Simulation summary

We ran HSE06+D3 on bromosilane (SiH3Br) [Cmc21, #36] (at p = 1 GPa) and found that its a-axis lattice constant is 6.976 angstrom, its b lattice parameter is 5.567 angstrom, its unit-cell parameter c is 8.379 angstrom, its crystal density is 2.266 g/cm³, its mean nearest-neighbour distance is 1.625 angstrom and its shortest bond length from Br to its first coordination sphere is 2.240 angstrom.
When Pb3STe2 [P-3m1, #164] is calculated with HSE06, the a-axis lattice constant is 7.750 angstrom, the b lattice parameter is 4.475 angstrom, the unit-cell parameter c is 10.97 angstrom, the crystal density is 7.936 g/cm³, the mean nearest-neighbour distance is 3.132 angstrom and the mean separation ⟨d⟩ between sulfur and its 6 closest neighbors is 3.032 angstrom.
When SnSi2 [Imma, #74] (ε_biax = -0.75% in the (001) plane) is calculated with r²SCAN, the a-axis lattice constant is 4.025 angstrom, the b lattice parameter is 12.25 angstrom, the unit-cell parameter c is 5.859 angstrom, the crystal density is 4.021 g/cm³, the mean nearest-neighbour distance is 2.430 angstrom and the shortest bond length from Sn to its first coordination sphere is 2.588 angstrom.
When Zr4CN3 [R-3m, #166] is calculated with r²SCAN, the a-axis lattice constant is 3.267 angstrom, the unit-cell parameter c is 32.00 angstrom, the crystal density is 7.057 g/cm³, the mean nearest-neighbour distance is 2.299 angstrom, the shortest bond length from C to its first coordination sphere is 2.304 angstrom and the longest C–X distance (X = first-shell neighbor) is 2.304 angstrom.
We ran r²SCAN on Cu8NbTaTi2 [C2/m, #12] (ε_biax = +1% in the (010) plane) and found that its a-axis lattice constant is 8.570 angstrom, its b lattice parameter is 5.055 angstrom, its unit-cell parameter c is 8.568 angstrom, its crystal density is 9.072 g/cm³, its mean nearest-neighbour distance is 2.488 angstrom and its shortest bond length from Ta to its first coordination sphere is 2.527 angstrom.
When Rh2Ta [Cmmm, #65] (ε_biax = +1.6% in the (001) plane) is calculated with r²SCAN, the a-axis lattice constant is 3.974 angstrom, the b lattice parameter is 12.19 angstrom, the unit-cell parameter c is 3.747 angstrom, the crystal density is 14.16 g/cm³, the mean nearest-neighbour distance is 2.692 angstrom and the shortest bond length from Ta to its first coordination sphere is 2.649 angstrom.
When beta-Si3N4 [P63/m] (at 9 GPa) is calculated with r²SCAN, the a-axis lattice constant is 7.519 angstrom, the unit-cell parameter c is 2.876 angstrom, the crystal density is 3.309 g/cm³, the mean nearest-neighbour distance is 1.713 angstrom, the shortest bond length from N to its first coordination sphere is 1.711 angstrom and the longest N–X distance (X = first-shell neighbor) is 1.717 angstrom. Measurements on Si3N4 (P63/m) at ambient pressure find a density of 3.2 g/cm³ (ceramic, hot-pressed, >95% Si3N4). Measurements on Si3N4 (β, P63/m) at ambient pressure find a = 7.608, c = 2.911 Å.
We ran HSE06 on SnLiKS2 [C2/m, #12] (at p = 4 GPa) and found that its a-axis lattice constant is 14.20 angstrom, its b lattice parameter is 3.871 angstrom, its unit-cell parameter c is 8.459 angstrom, its crystal density is 3.327 g/cm³, its mean nearest-neighbour distance is 2.497 angstrom and its shortest bond length from K to its first coordination sphere is 3.010 angstrom.
We ran HSE06 on Pb4S2SeTe [I-4m2] (at 0.5 GPa) and found that its a-axis lattice constant is 6.173 angstrom, its unit-cell parameter c is 12.24 angstrom, its crystal density is 7.826 g/cm³, its mean nearest-neighbour distance is 2.972 angstrom, its shortest bond length from Se to its first coordination sphere is 3.091 angstrom and its longest Se–X distance (X = first-shell neighbor) is 3.148 angstrom.
We ran r²SCAN on CuAuMg4 [I422, #97] and found that its a-axis lattice constant is 6.500 angstrom, its unit-cell parameter c is 5.355 angstrom, its crystal density is 5.250 g/cm³ and its mean nearest-neighbour distance is 2.735 angstrom.
We ran r²SCAN on SiSn [R-3m, #166] (-0.5% uniaxial strain parallel to [0001]) and found that its a-axis lattice constant is 4.213 angstrom, its unit-cell parameter c is 21.09 angstrom, its crystal density is 4.511 g/cm³, its mean nearest-neighbour distance is 2.550 angstrom, its shortest bond length from Si to its first coordination sphere is 2.517 angstrom and its longest Si–X distance (X = first-shell neighbor) is 2.584 angstrom.
We ran r²SCAN on SnCu10Ge [C2/m, #12] (at p = 3 GPa) and found that its a-axis lattice constant is 7.573 angstrom, its b lattice parameter is 7.569 angstrom, its unit-cell parameter c is 5.505 angstrom, its crystal density is 9.255 g/cm³, its mean nearest-neighbour distance is 2.514 angstrom and its shortest bond length from Sn to its first coordination sphere is 2.606 angstrom.
When stannite-type SnHgCu2S4 (ε_biax = +0.75% in the (001) plane) is calculated with r²SCAN, the a-axis lattice constant is 5.629 angstrom, the unit-cell parameter c is 10.82 angstrom, the crystal density is 5.566 g/cm³, the mean nearest-neighbour distance is 2.362 angstrom, the shortest bond length from S to its first coordination sphere is 2.313 angstrom and the longest S–X distance (X = first-shell neighbor) is 2.576 angstrom. As measured, unstrained SnHgCu2S4 (I-42m) has a = 5.577 Å (powder X-ray diffraction). As measured, unstrained SnHgCu2S4 (tetragonal, I-42m) has a density of 5.56 g/cm³ (experimental density).
When Ca3AsIBr2 [P4/mmm] is calculated with r²SCAN, the a-axis lattice constant is 6.103 angstrom, the unit-cell parameter c is 5.888 angstrom, the crystal density is 3.648 g/cm³ and the mean nearest-neighbour distance is 2.959 angstrom.
When B1 zirconium nitride is calculated with r²SCAN, the a-axis lattice constant is 4.586 angstrom, the crystal density is 7.246 g/cm³, the mean nearest-neighbour distance is 2.293 angstrom, the shortest bond length from N to its first coordination sphere is 2.293 angstrom and the longest N–X distance (X = first-shell neighbor) is 2.293 angstrom. Measurements on it find a = 4.56 Å (NaCl type) and a density of 7.1 g/cm³ (listed as bulk density).
When CaZnSn [F-43m] is calculated with PBEsol, the a-axis lattice constant is 6.598 angstrom, the crystal density is 5.184 g/cm³ and the mean nearest-neighbour distance is 2.857 angstrom.
When BiInTe2 [R3m, #160] is calculated with r²SCAN, the a-axis lattice constant is 4.457 angstrom, the unit-cell parameter c is 24.79 angstrom, the crystal density is 6.764 g/cm³ and the mean nearest-neighbour distance is 3.163 angstrom.
We ran r²SCAN on Pd2Pt [P-3m1, #164] (ε_biax = +1% in the (0001) plane) and found that its a-axis lattice constant is 2.789 angstrom, its unit-cell parameter c is 6.745 angstrom, its crystal density is 14.91 g/cm³, its mean nearest-neighbour distance is 2.756 angstrom, its shortest bond length from Pd to its first coordination sphere is 2.746 angstrom and its longest Pd–X distance (X = first-shell neighbor) is 2.789 angstrom.
When RhKCs2F6 [Fm-3m, #225] is calculated with r²SCAN, the a-axis lattice constant is 9.062 angstrom, the crystal density is 4.658 g/cm³ and the mean nearest-neighbour distance is 2.290 angstrom. Measurements on it find a = 9.049 Å (elpasolite, powder) and a density of 4.59 g/cm³ (elpasolite, powder).
We ran r²SCAN on Zr2ZnAl [P4/mmm] and found that its a-axis lattice constant is 3.047 angstrom, its unit-cell parameter c is 8.076 angstrom, its crystal density is 6.088 g/cm³ and its mean nearest-neighbour distance is 2.941 angstrom.
When Al2GaN3 [I-4m2, #119] (ε_biax = -3% in the (001) plane) is calculated with PBEsol, the a-axis lattice constant is 3.034 angstrom, the unit-cell parameter c is 13.63 angstrom, the crystal density is 4.386 g/cm³, the mean nearest-neighbour distance is 1.886 angstrom, the shortest bond length from Ga to its first coordination sphere is 1.927 angstrom and the longest Ga–X distance (X = first-shell neighbor) is 1.927 angstrom.
We ran HSE06 on CuLiS [F-43m, #216] and found that its a-axis lattice constant is 5.559 angstrom, its crystal density is 3.965 g/cm³ and its mean nearest-neighbour distance is 2.407 angstrom.
We ran r²SCAN on In2La3 [Immm, #71] (ε_biax = -1.2% in the (010) plane) and found that its a-axis lattice constant is 5.264 angstrom, its b lattice parameter is 7.507 angstrom, its unit-cell parameter c is 8.028 angstrom, its crystal density is 6.767 g/cm³, its mean nearest-neighbour distance is 3.134 angstrom and its shortest bond length from In to its first coordination sphere is 2.965 angstrom.
When Cs2NaRhF6 [Fm-3m] is calculated with r²SCAN, the a-axis lattice constant is 8.727 angstrom, the crystal density is 5.054 g/cm³, the mean nearest-neighbour distance is 2.256 angstrom, the shortest bond length from F to its first coordination sphere is 2.002 angstrom and the longest F–X distance (X = first-shell neighbor) is 2.002 angstrom.
We ran r²SCAN on ZrMo2O8 [Pmn21] (-1.6% biaxial strain in the (001) plane) and found that its a-axis lattice constant is 5.814 angstrom, its b lattice parameter is 7.223 angstrom, its unit-cell parameter c is 9.306 angstrom, its crystal density is 3.494 g/cm³, its mean nearest-neighbour distance is 1.781 angstrom and its shortest bond length from O to its first coordination sphere is 1.693 angstrom. Experiment gives ZrMo2O8 (Pmn21) a = 5.88, b = 7.316, c = 9.139 Å (diffraction, on the paper's own axes). Experiment gives unstrained ZrMo2O8 (monoclinic, C2/c) a density of 4.771 g/cm³ (powder, X-ray density, X-ray diffraction).
When SbAsN6 [R3] is calculated with r²SCAN, the a-axis lattice constant is 7.049 angstrom, the unit-cell parameter c is 6.568 angstrom, the crystal density is 4.948 g/cm³, the mean nearest-neighbour distance is 1.580 angstrom, the shortest bond length from Sb to its first coordination sphere is 2.160 angstrom and the longest Sb–X distance (X = first-shell neighbor) is 2.160 angstrom.
When FeMnB2 [Amm2, #38] is calculated with r²SCAN, the a-axis lattice constant is 2.928 angstrom, the b lattice parameter is 2.962 angstrom, the unit-cell parameter c is 7.657 angstrom, the crystal density is 6.621 g/cm³ and the mean nearest-neighbour distance is 1.977 angstrom.
We ran r²SCAN on ZnAu2CaSr [Imm2, #44] (-1% uniaxial strain parallel to [001]) and found that its a-axis lattice constant is 4.254 angstrom, its b lattice parameter is 6.396 angstrom, its unit-cell parameter c is 8.965 angstrom, its crystal density is 7.992 g/cm³, its mean nearest-neighbour distance is 2.887 angstrom and its shortest bond length from Sr to its first coordination sphere is 3.142 angstrom.
We ran r²SCAN on Zn2CdCaS4 [Amm2, #38] (+0.75% uniaxial strain parallel to [100]) and found that its a-axis lattice constant is 4.033 angstrom, its b lattice parameter is 7.977 angstrom, its unit-cell parameter c is 11.73 angstrom, its crystal density is 3.621 g/cm³, its mean nearest-neighbour distance is 2.418 angstrom and its shortest bond length from Zn to its first coordination sphere is 2.332 angstrom.
We ran r²SCAN on Pt2Mo-type Ni2Mo and found that its a-axis lattice constant is 2.596 angstrom, its b lattice parameter is 3.635 angstrom, its unit-cell parameter c is 7.638 angstrom, its crystal density is 9.829 g/cm³, its mean nearest-neighbour distance is 2.524 angstrom and its shortest bond length from Mo to its first coordination sphere is 2.524 angstrom.
When rhombohedral potassium niobate [R3m, #160] is calculated with r²SCAN, the a-axis lattice constant is 5.680 angstrom, the unit-cell parameter c is 6.984 angstrom, the crystal density is 4.595 g/cm³, the mean nearest-neighbour distance is 2.067 angstrom, the shortest bond length from K to its first coordination sphere is 2.763 angstrom and the longest K–X distance (X = first-shell neighbor) is 2.934 angstrom. Experimentally, KNbO3 (perovskite type) has a density of 4.62 g/cm³ (X-ray cell volume).
We ran r²SCAN on Cs2LiAlCl6 [P-3m1] and found that its a-axis lattice constant is 7.223 angstrom, its unit-cell parameter c is 6.043 angstrom, its crystal density is 3.116 g/cm³ and its mean nearest-neighbour distance is 2.614 angstrom.